DFT results

| Formula | Symmetry | System | Theory | Remark | Result | experiment |
|---|---|---|---|---|---|---|
| CdO | P3m1 | - | GGA-PBEsol | - | optical reflectivity at a wavelength of 589 nm 15.26 %; 589 nm refractive index 2.043; extinction coefficient κ (λ = 589 nm) 0.620; 193 nm refractive index 1.771; extinction coefficient κ (λ = 193 nm) 0.629 | CdO (Fm-3m): refractive index 2.55 (at 589 nm) |
| Cs2Hg2Te3 | C2/m | shear strain of +1.5% between the [100] and [010] directions | r²SCAN | - | strain energy E_s 0.298 meV atom⁻¹; tangential stress 0.150 GPa | - |
| PdCu2Si | P4/mmm | - | WC | doubtful: it includes the strain energy of another functional's geometry | relative total energy (I4/mmm phase taken as zero) 17.80 meV atom⁻¹ | - |
| Ti4SnC2Se | P-6m2 | at 5 gigapascals | r²SCAN | - | relative volume change -2.985 % | - |
| Zr3NiGe2Si2 | Pmm2 | at 20 gigapascals | GGA-PBEsol | - | D(E) averaged from about 0.2 eV below to about 0.2 eV above E_F 0.379 states/eV per atom | - |
| MnPtPdNi5 | P4/mmm | - | PBEsol+DMFT | - | largest long-lived d-shell local moment in the paramagnetic state 3.504 Bohr magnetons; largest instantaneous d-shell moment m_inst 3.671 Bohr magnetons | - |
| Ni3Ag2In | C2 | - | GGA-PBEsol | - | E_f 0.10 eV atom⁻¹ | - |
| VMoS2Se2 | R3m | (0001) in-plane biaxial strain of -0.8% | r2SCAN+D3(BJ) | - | V/N 18.7 Å³/atom | - |
| FeCu8 | I4/mmm | - | SevenNet-0 (machine-learned potential) | - | Voigt–Reuss–Hill shear modulus 39.71 GPa; polycrystalline Young's modulus (Hill) 108.3 GPa; elastic stiffness coefficient c11 200.2 GPa; elastic stiffness coefficient c12 80.76 GPa; elastic stiffness coefficient c13 116.3 GPa; elastic stiffness coefficient c33 161.8 GPa | - |
| MnCoPd2Cu8 | I4mm | - | GGA-PBEsol | - | D(E) averaged from about 0.4 eV below to about 0.4 eV above E_F 0.553 states/eV per atom; spin polarization near E_F -23.05 %; highest spin moment of any atom 3.355 Bohr magnetons | - |
| W2Pd2AgAu | Imma | at 8 gigapascals | r²SCAN | - | D(E) averaged from about 0.4 eV below to about 0.4 eV above E_F 0.418 states/eV per atom | - |
| Ag13In3 | Amm2 | +2% uniaxial strain along [100] | r²SCAN | - | D(E) averaged from about 0.4 eV below to about 0.4 eV above E_F 0.278 states/eV per atom; strain energy E_s 1.147 meV atom⁻¹; uniaxial tensile stress (negative in compression) 0.667 GPa | - |
| Sc2TiInO6 | R3 | at 2 gigapascals | r²SCAN | - | length of lattice vector a 5.321 Å; c 14.27 Å; volumetric mass density 4.964 g/cm^3; avg. NN distance r_NN 2.048 Å; minimum first-shell coordination distance d_min of Sc 2.063 Å; d_max from Sc to its first coordination shell 2.201 Å | - |
| Sr2In2Se5 | Ima2 | - | GGA-PBEsol | - | E_f -1.14 eV atom⁻¹ | - |
| Ir2Co2PdAl5 | C2/m | - | r²SCAN | doubtful: it includes the strain energy of another functional's geometry | E_f -0.82 eV atom⁻¹ | - |
| PuAl3 | Pm-3m | (001) in-plane biaxial strain of +3% | MACE-MPA-0 (machine-learned potential) | - | highest Gamma-point phonon wavenumber of the calculated cell 224.8 cm-1; strain energy E_s 15.86 meV atom⁻¹; direction-averaged in-plane stress σ_ip (positive for tension) 4.066 GPa | - |
| ZrMn6GaSi5 | P-6m2 | - | GGA-PBEsol | - | V/N 12.6 Å³/atom | - |
| Zn2TiO4 | I4/mmm | - | HSE | - | V/N 11.0 Å³/atom | Zn2TiO4 (P4322): volume 10.81 Å³/atom (diffraction) |
| RhPb2 | Fddd | - | GGA-PBEsol | - | V/N 21.9 Å³/atom | RhPb2 (I4/mcm): volume 21.64 Å³/atom (diffraction) |
| Sn2PtSe5S | Cm | - | r2SCAN+D3(BJ) | - | E_f -0.46 eV atom⁻¹ | - |
| K2BaSnI6 | R3 | - | mTASK | - | theoretical lowest direct bandgap 4.144 eV | - |
| Mo3Co2Cu3 | R32 | - | LDA | - | D(E) averaged from about 0.2 eV below to about 0.2 eV above E_F 0.990 states/eV per atom | - |
| Cr4Mn3Ru | Pmmm | - | MACE-MPA-0 (machine-learned potential) | - | Voigt–Reuss–Hill shear modulus 77.41 GPa; polycrystalline Young's modulus (Hill) 183.7 GPa; Poisson's ratio (Hill) 0.186; isotropic aggregate V_P 4.989 km/s; transverse sound velocity v_t of the polycrystalline aggregate 3.098 km/s; Debye temperature (elastic) 441.7 K | - |
| Sb2GaP2As | I4mm | - | GGA-PBEsol | - | D(E) averaged from about 0.2 eV below to about 0.2 eV above E_F 0.270 states/eV per atom | - |
| Cs4BiPO5 | Cm | - | GGA-PBEsol | without LO-TO splitting | highest optical phonon frequency at Γ 874 cm-1 | - |
| ZrV2C2 | Immm | - | SCAN+rVV10 | doubtful: it includes the strain energy of another functional's geometry | E_f -0.76 eV atom⁻¹ | - |
| Sc3GaAl3N7 | R3m | -1% strain applied along the [1-100] axis | r²SCAN | doubtful | electron effective mass 0.47 m₀ | - |
| Mn4Fe | I4/m | - | GGA-PBEsol | doubtful: it relaxed to a cell whose proportions differ from the given one's by over 8% | V/N 10.6 Å³/atom | - |
| Sc4PdPt2Ga | R-3m | +0.75% uniaxial strain along [0001] | HISS | - | theoretical band gap E_g 0.00 eV | - |
| YGaN2 | R-3m | - | WC | - | electron effective mass 0.41 m₀ | - |
| Hf3PdNi2 | P4/mmm | - | GGA-PBEsol | - | E_f -0.48 eV atom⁻¹ | - |
| UCu2As2 | P-3m1 | - | GGA-PBEsol | - | V/N 17.9 Å³/atom | - |